Computed values

1. HfCo<sub>2</sub>Al<sub>5</sub> (space group I4/mmm): r²SCAN calculated bandgap 0.00 eV
2. ThMo<sub>2</sub>Si<sub>2</sub>C (space group P4/mmm): r²SCAN average volume per atom 16.0 Å³/atom
3. UCo<sub>2</sub>Si<sub>2</sub> (space group I4/mmm): r²SCAN spin polarization of the current (negative for minority spin) -71 %, smallest unscreened plasma frequency for any polarisation direction 3.67 eV, maximum directional plasma frequency ω<sub>p</sub>,max 4.27 eV, resistivity × mean free path (ρλ) 15.4 10⁻¹⁶ Ω m², ρ<sub>0λ</sub> along the optimal transport axis 14.2 10⁻¹⁶ Ω m², worst-axis ρλ product 16.1 10⁻¹⁶ Ω m²
4. Ti<sub>3</sub>AlC<sub>2</sub> MAX phase, (10-10)-oriented surface: r2SCAN+rVV10 vacuum work function 3.99 eV
5. Ga<sub>2</sub>TeSe<sub>2</sub> (space group I4<sub>1</sub>md): r²SCAN average volume per atom 29.2 Å³/atom; vs experiment: volume = 28.26 Å³/atom (diffraction)
6. chalcopyrite MgSiAs<sub>2</sub> (space group I-42d): r2SCAN+rVV10 average volume per atom 23.1 Å³/atom
7. Nb<sub>7</sub>Zn<sub>6</sub> (space group R-3m), (10-11)-oriented surface: r²SCAN specific surface energy 2.20 J m-2
8. Bi<sub>14</sub>Mo<sub>5</sub>O<sub>36</sub> (space group C2), Ag interstitial defect: r2SCAN, against HSE06's band edges defect donor level below the conduction band edge 0.67 eV, acceptor ionisation energy (E<sub>A</sub> − E<sub>V</sub>) 2.97 eV, depth of the deepest CTL from the closest band edge 0.68 eV